Calculated properties

tetragonal AlGaBiInSb4(100) slab (space group I-4), 6.4 Å thin film by GGA-PBEsol -> surface formation energy 0.29 J m-2
GaAl (space group Pm) by LDA (remark: doubtful: it includes the strain energy of another functional's geometry) -> formation energy 0.05 eV/atom
3C-SiC (space group F-43m) by optB88-vdW -> incompressibility 212 GPa [measured: bulk modulus = 221 GPa (zinc-blende (B3, 3C), powder, 300 K, in situ synchrotron XRD)]
quartz-type GeO2(0001) slab, 5.8 Å thin film by PBE0@PBE -> ionization potential (IP) 9.99 eV